| Crystal | Symmetry | System | measured | Functional | Remark | Result |
|---|---|---|---|---|---|---|
| Ti5Co7 | P-3m1 | - | - | EAM (force field) | - | lowest zone-centre optic mode frequency (negative when imaginary) 44.48 1/cm |
| Mg2Al2S2Se3 | P-3m1 | - | - | HSE06+D3(BJ) | doubtful: it includes the strain energy of another functional's geometry | E_form -1.33 eV/atom |
| Al4ZrGeS10 | Amm2 | +0.5% biaxial strain in the (100) plane | - | HSE06 | - | calculated smallest valence-to-conduction band gap at the same k-point 1.622 eV |
| NbSeS | P3m1 | - | - | MS0 | doubtful: it includes the strain energy of another functional's geometry | total energy with respect to the P-3m1 configuration with 25% unlike-atom pairs -0.945 meV atom⁻¹ |
| Co7Ni5 | Pmm2 | +2% uniaxial strain along [001] | - | HSE06 | doubtful: the cell isn't fully relaxed | magnetic moment 1.63 Bohr magnetons per atom |
| Mn2RuC6N6 | P-31m | - | - | HSE12s | - | magnetic moment 0.00 Bohr magnetons per atom |
| Zr3Fe2Cu | Cmmm | - | - | PET-OMat-S (machine-learned potential) | - | V/N 16.4 Å3/atom |
| Ag3AsO4 | C2/c | - | Ag3AsO4 (P-43n): formation enthalpy -0.821 eV per atom (at 298 K) | PBEsol | doubtful: two programs disagree under PBEsol | E_form -0.65 eV/atom |
| In4Al2NP5 | Pm | - | - | r2SCAN | - | unit-cell parameter a 6.860 Å; unit-cell parameter b 3.964 Å; unit-cell edge length c 9.718 Å; calculated density 4.287 g/cm³; ⟨d_NN⟩ 2.339 Å; angle β between the conventional lattice vectors a and c 90.30 degrees |
| C2H4Sb4 | Cc | - | - | r2SCAN+D3(BJ) | - | E_form 0.17 eV/atom |
| TiMn2Cd | P4/mmm | - | - | rSCAN | doubtful | magnetic moment 1.01 Bohr magnetons per atom |
| Hg2C | Fm-3m | - | - | PET-MAD-S 1.6 (machine-learned potential) | - | E_form 1.62 eV/atom |
| ordered In0.4Ga0.6As | Imm2 | +3% biaxial strain in the (001) plane | In0.4Ga0.6As (alloy, F-43m): band gap 0.9 eV (polycrystal, direct, n-type, extrapolated to 0 K, optical absorption) | HSE06 | - | calculated smallest valence-to-conduction band gap at the same k-point 0.440 eV |
| Ti3Co5Al4 | Pmm2 | +4.5% biaxial strain in the (010) plane | - | TASK | doubtful | calculated VBM–CBM gap 0.00 eV |
| VNi3Se4 | P-42m | -1% biaxial strain in the (001) plane | - | r2SCAN | - | strain along the (001) plane normal 0.668 % |
| NbW2S2Se4 | P3m1 | - | - | r2SCAN+D3(BJ) | - | density of electronic states g(E) within roughly 0.2 eV on either side of the Fermi level 0.352 states/eV per atom |